According to DFT (r2SCAN), cubic Y3Th12P16 (Im-3m, #229) has an energy above the lowest-energy combination of other phases of 47 meV atom⁻¹ and a N(EF) of 0.35 per eV per atom.
At the DFT (r2SCAN) level, tetragonal Ba3Ti2O7 (I4/mmm, #139) shows a net magnetization of 0.0 Bohr magnetons per atom.
At the DFT (LDA) level, PdZn2 (Pnma) shows a volume of 13 Å^3/atom.
At the DFT (r2SCAN) level, tetragonal Th2N2ClF (P4/nmm, #129) shows a volume of 18 Å^3/atom.
According to rev-vdW-DF2, monoclinic indium monoselenide has a volume of 27 Å^3/atom.
According to r2SCAN+rVV10, monoclinic TlFeS2 (C2/m, #12) has a m*_DOS,e of 4.57 m_e, an electron effective mass in the lightest direction of 2.42 m_e, a m*e along the heaviest axis of 4.05 m_e, an energy of the next band above the CBM at the same k-point, relative to the CBM of 0.12 eV, a hole DOS mass of 3.03 m_e and a lowest hole effective mass in any crystal direction of 1.06 m_e.
At the hybrid DFT (HSE06) level, tetragonal Na2HgI4 (P-4m2, #115) shows a formation energy of -0.9 eV atom⁻¹.
At the DFT (r2SCAN) level, orthorhombic HfPdSi (Pnma, #62) shows a width of the spectral range with hyperbolic behavior of 0.00 eV, a C*ab of 7, a CIE 1976 lightness (L*) of 78, a redness (a*) of 3, a b* of 6 and a planar-surface αs of 46 %.
At the a learned potential, quasi-harmonic to first order, on a structure that the potential relaxed and DFT didn't level, Na4Mg4Bi3Sb (Pmc21) shows a mean linear thermal expansivity at 300 K calculated with a machine-learned force field (MLFF) of 21.1 10⁻⁶/K, a thermodynamic Grüneisen parameter at 300 K computed with a machine-learned interatomic potential of 1.34, a MLIP-predicted isochoric thermal pressure coefficient at 300 K of 1.97 MPa/K, a lattice thermal expansion coefficient (1/a)(da/dT) at 300 K with an ML potential of 20.3 10⁻⁶/K, a MLIP-predicted axial thermal expansion coefficient αb at 300 K of 13.1 10⁻⁶/K and a thermal expansion coefficient along the c axis at 300 K from a machine-learned potential of 29.8 10⁻⁶/K.
At the DFT-PBE level, Sc3In (Fm-3m) shows a volume of 23 Å^3/atom. In the lab, Sc3In (P63/mmc) shows a volume of 23.13 Å³/atom (diffraction).
According to DFT (r2SCAN), orthorhombic Ca3Cu2FeN4 (Pmmm, #47) has a mass per unit volume of 4.21 g/cm^3, a cohesive energy of the solid of 4.33 eV atom⁻¹ and a N(EF) of 0.189 per eV per atom.
According to r2SCAN, from the Fermi surface, beta-gold monoselenide has a mean plasma frequency of 1.36 eV.
According to DFT (r2SCAN), tetragonal MgZnS2 (I-42d, #122) has a mass per unit volume of 3.03 g/cm^3, an energy above the lowest-energy combination of other phases of 26 meV atom⁻¹ and a cohesive energy of the solid of 3.58 eV atom⁻¹.
At the r2SCAN+rVV10, for one domain at 0 K level, tetragonal Li2HgCl4 (I-42m, #121) shows an abs(d33) of 0.0 pC/N.
According to DFT (r2SCAN), hexagonal KGeSiH (P63mc, #186) has a net magnetization of 0.0 Bohr magnetons per atom.
According to DFT (r2SCAN), MoO3·2H2O (Cm) has a net magnetization of 0.0 Bohr magnetons per atom.
At the DFT (r2SCAN) level, shandite-type Co3InSnS2 shows an ε∞ of 30.33.
At the derived from perturbation theory for the dielectric response (r2SCAN) level, Bi2SnTe4 (R-3m) shows a largest principal refractive index of 5.73 and a mean Born effective charge Z* of bismuth of 6.74 e.
At the DFT (r2SCAN) level, rhombohedral Y3In3SnTe7 (R3, #146) shows a formation energy of -1.0 eV atom⁻¹.
At the DFT (r2SCAN) level, tetragonal LaCo2SiB (I4mm, #107) shows a net magnetization of 0.0 Bohr magnetons per atom.
According to r2SCAN, for the best-conducting or the mean polarisation, cubic Mg2PdP (Fm-3m, #225) has a photon energy at which the imaginary part of the interband dielectric function reaches 1 (highest-conductivity polarization or polarization average) of 0.75 eV and a lowest plasmon energy (best-conducting or mean polarization) of 14.11 eV.
At the r2SCAN, averaged at 300 K level, cubic Ba3WO6 (tribarium tungstate) (Fm-3m, #225) shows an average hole effective mass of 3.53 m_e.
At the r2SCAN+rVV10 level, monoclinic NaSbSe2 (Pc, #7) shows a volume of 27 Å^3/atom.
At the DFT (r2SCAN) level, rhombohedral ScHCl (R-3m, #166) shows a plasmonic quality factor −ε1/ε2 at 633 nm of 0.00, a power reflection coefficient at 633 nm of 34 % and a polarization-dependent reflectance difference (633 nm) of 10 points.